First-principles data

DFT (r2SCAN) gives YWN₃ [#26] an average volume per atom of 13 Å³ per atom.

DFT (r2SCAN) predicts that SbAl₄PAs₄ [#44] (6 GPa) has an average volume per atom of 22 Å³ per atom.

rev-vdW-DF2 predicts that γ-GeTe [Pnma] (at 4 GPa) has an average volume per atom of 25 Å³ per atom. Experiment gives GeTe (Fm-3m) at ambient pressure a volume of 27.27 Å³/atom (diffraction).

DFT (PBEsol) predicts that AuCuIn₂Sb₄ [#156] has an average volume per atom of 25 Å³ per atom.

DFT (r2SCAN) predicts that γ-tellurium dioxide (uniaxial strain ε = -1% along [001]) has an average volume per atom of 16 Å³ per atom. Experimentally, unstrained TeO2 (P212121) has a volume of 15.23 Å³/atom (diffraction).

DFT (LDA) gives nickel monosilicide [#12] an average volume per atom of 11 Å³ per atom. In the lab, NiSi (Pnma) shows a volume of 12.10 Å³/atom (diffraction).

DFT (r2SCAN) gives NaBeAs [#194] (biaxially strained by -1% in the (101̄0) plane) an average volume per atom of 18 Å³ per atom. Experiment gives unstrained NaBeAs (P63/mmc) a volume of 18.85 Å³/atom (diffraction).

EAM (force field) predicts that ZrTa₃ [#225] has an average volume per atom of 19 Å³ per atom.

DFT (r2SCAN) gives Ta2WMo6 [C2/m] (-1% uniaxial strain along [001]) an average volume per atom of 16 Å³ per atom.

hybrid DFT (HSE06) gives ScNb3C2P2 [P3m1] an average volume per atom of 14 Å³ per atom.

SevenNet-0 (machine-learned potential) predicts that VZn7 [Fm-3m] has an average volume per atom of 15 Å³ per atom.

r2SCAN+SOC gives PtAg₂Sn₄ [#12] an average volume per atom of 23 Å³ per atom.

rVV10 predicts that C₂₆H₂₆Br₂N₂Te₃ [#2] has an average volume per atom of 11 Å³ per atom.

PET-MAD-S 1.6+D3(BJ) (machine-learned potential) predicts that Sn₂O₃H₂ [#148] has an average volume per atom of 13 Å³ per atom.

DFT (PBEsol) gives CuSnZn2O4 [Pmm2] an average volume per atom of 14 Å³ per atom.

DFT (LDA) predicts that Y₄SnGeSe₂ [#10] has an average volume per atom of 24 Å³ per atom.